* W3Pt in Pm-3n, on the lattice of V3Pt: hybrid DFT (HSE06) theoretical E$_{gap}$ 0.00 eV
* MnRu$_{2}$Y$_{2}$ in Immm: PBEsol+SOC theoretical E$_{gap}$ 0.00 eV
* ordered HgBe$_{2}$S$_{1.5}$Se$_{1.5}$ in P3m1: r2SCANh theoretical E$_{gap}$ 2.00 eV
* γ-GaSe in R3m, +1.5% uniaxial strain along [11-20], other dimensions held: r2SCAN+D3(BJ) theoretical E$_{gap}$ 1.27 eV; vs experimental value: unstrained GaSe (R3m): band gap = 2.0 eV